Computed values

Calculations on rhombohedral Zr$_3$TeSe$_2$ [R32, rhombohedral] with SevenNet-0 (machine-learned potential) yield a volume of 21.9 Å³ per atom.
With PBEsol+D3, we obtain for RbCsTe [P4/nmm] a lowest optical phonon at the zone centre (negative if imaginary) of 26.32 cm⁻¹.
Calculations on tetragonal intermetallic La$_5$Ag [P4/mmm, tetragonal] with DFT-PBEsol yield an elastic constant C33 of 43.29 GPa, an elastic constant C44 of 27.63 GPa, a Poisson's ratio (Hill average) of 0.247, a longitudinal speed of sound in a polycrystal of 2.826 km/s, a transverse speed of sound in a polycrystal of 1.639 km/s and an elastic Debye temperature of 172.3 K.
Calculations on SnGeSi [P3m1] (-2% biaxial strain in the (0001) plane) with GFN1-xTB (tight binding) yield an energy relative to the unstrained cell of 7.339 meV/atom and a mean in-plane stress, positive in tension of -2.167 GPa.
Calculations on NbTi2AlB [P4/mmm] (on the lattice of HfTi2AlB) with DFT-PBEsol (remark: without LO-TO splitting) yield a highest zone-center phonon frequency of 708 cm⁻¹.
Calculations on ScAl2 [P6/mmm] with DFT-r2SCAN yield a lowest optical phonon at the zone centre (negative if imaginary) of 147.0 cm⁻¹.
Calculations on monoclinic BiSBr [P2$_1$/m, monoclinic] (+0.8% (100) biaxial strain) with MACE-MPA-0+D3(BJ) (machine-learned potential) (remark: without LO-TO splitting) yield a highest zone-center phonon frequency of 272 cm⁻¹. In the lab, BiSBr (Pnma) shows a highest zone-centre phonon of 287 cm⁻¹ (at room temperature, by Raman spectroscopy, on crystals).
With DFT-r2SCAN, we obtain for Fr3Cs3H2Br4 [C2/m] a density of 4.281 g/cm³, a mean distance to the nearest neighbour of 3.495 Å, a lattice constant a of 26.28 Å, a lattice constant b of 5.007 Å, a lattice constant c of 8.675 Å and a β of the conventional cell of 109.3 °.
With GW (G₀W₀@r2SCAN), we obtain for ZrRu2Si [Fm-3m] (-3% uniaxial strain along [001]) a calculated smallest direct gap of 0.668 eV.
With CHGNet 0.3.0 (machine-learned potential), we obtain for tetragonal Al$_4$AsS$_3$ [I4/mmm, tetragonal] (+3.6% axial strain in the [001] direction) an energy relative to the unstrained cell of 6.539 meV/atom and a uniaxial stress, positive in tension of -0.431 GPa.
Calculations on delafossite PdCoO2 [R-3m] (at 7.5 GPa) with DFT-r2SCAN yield a change in volume of -3.092 %.
Calculations on RbCsZnO2 [I4mm] with HISS yield a calculated band gap of 3.98 eV.
With DFT-PBEsol, we obtain for monoclinic RbAgSeTe$_2$ [C2/c, monoclinic] a formation energy of -0.35 eV per atom.
Calculations on β-PbO2 [P42/mnm] (-0.75% uniaxial strain along [100]) with MACE-MPA-0 (machine-learned potential) yield an energy relative to the unstrained cell of 0.144 meV/atom and a uniaxial stress, positive in tension of -0.426 GPa.
With PET-MAD-S 1.6 (machine-learned potential), we obtain for Hf2TaNb5S12 [P1] a volume of 21.1 Å³ per atom.
Calculations on monoclinic OsHCl$_6$ [C2/m, monoclinic] (pressurized to 2 GPa) with r2SCAN+rVV10 yield a lattice constant a of 5.932 Å, a lattice constant b of 10.09 Å, a lattice constant c of 5.893 Å, a density of 4.131 g/cm³ and a mean distance to the nearest neighbour of 2.000 Å.